Calculated properties

DFT-PBE run on monoclinic In2GaAl2P5 [Cm] finished: mean atomic volume = 23 Å^3/atom
PBE+D3(BJ) run on SbVCl4I4 [Pmmm], +1.5% shear strain between [100] and [001] finished: density of states N(E) averaged over approximately EF ± 0.2 eV = 0.386 states/eV per atom, spin polarization near the Fermi level = 34.41 %, largest single-site spin moment (m_max) = 1.046 Bohr magnetons, energy relative to the unstrained structure = 0.247 meV per atom, shearing stress (τ) = 0.175 GPa
DFT-HSE06 run on orthorhombic SnSi7 [Pmm2] (remark: doubtful: the step to a band edge, which was taken from another method's bands, may not hold here) finished: theoretical Eg = 0.8 eV
revPBE run on orthorhombic HfGe2SiO8 [Cmm2] (remark: doubtful: it includes the strain energy of another functional's geometry) finished: ΔEf = -2.0 eV per atom
DFT-PBE run on CoNbMo2O10 [P4mm] (remark: doubtful) finished: c = 4.169 Å, first-shell ⟨d⟩ at the Co site = 1.727 Å
DFT-PBEsol run on rock-salt ScN [Fm-3m], +3% biaxial strain in the (001) plane finished: mean atomic volume = 12 Å^3/atom; vs observed: unstrained ScN (Fm-3m): volume = 11.46 Å³/atom (diffraction)
LAK run on tetragonal SrPbTi2O6 [P4/mmm] finished: ΔEf = -3.1 eV per atom
r2SCAN+rVV10 run on trigonal GaB5N3Sb3 [P3m1], at 4.5 GPa finished: mean atomic volume = 12 Å^3/atom
DFT-PBEsol run on orthorhombic Ta3CN2 [Pmm2], -1.6% uniaxial strain along [100] finished: a-axis length = 2.867 Å, lattice constant b = 9.033 Å, c = 5.271 Å, mass density = 14.18 g/cm³, mean nearest-neighbour distance = 2.086 Å, shortest N–neighbor distance in the first coordination shell = 2.039 Å
DFT-PBEsol run on Pb3HfSnO7 [I4mm] finished: mean atomic volume = 15 Å^3/atom
DFT-PBEsol run on rhombohedral LaPt2Si [R-3m], +1% uniaxial strain along [11-20] finished: density of states N(E) averaged over approximately EF ± 0.2 eV = 0.443 states/eV per atom, average band velocity magnitude at EF = 6.292 10⁵ m/s, energy relative to the unstrained structure = 0.765 meV per atom, uniaxial stress (+ tensile, − compressive) = 1.340 GPa
MACE-MPA-0+D3(BJ) (machine-learned potential) run on rhombohedral GaAl3O6 [R32], R32 order with 38% unlike pairs finished: ΔEf = -3.0 eV per atom
PET-MAD-S 1.6 (machine-learned potential) run on orthorhombic Mg3Cu5 [C222] finished: ΔEf = 0.0 eV per atom
DFT-r2SCAN run on HfSn2GeO8 [Cmm2], +3% uniaxial strain along [100], other dimensions held finished: hole effective mass (harmonic mean over directions) = 1.616 m_e
DFT-r2SCAN run on Cs2Ge2Cl3I3 [P-4m2] finished: theoretical Eg = 0.5 eV
PBE0 run on monoclinic VBrCl [Cm], at 1.5 GPa finished: magnetic moment per atom = 0.0 μ_B/atom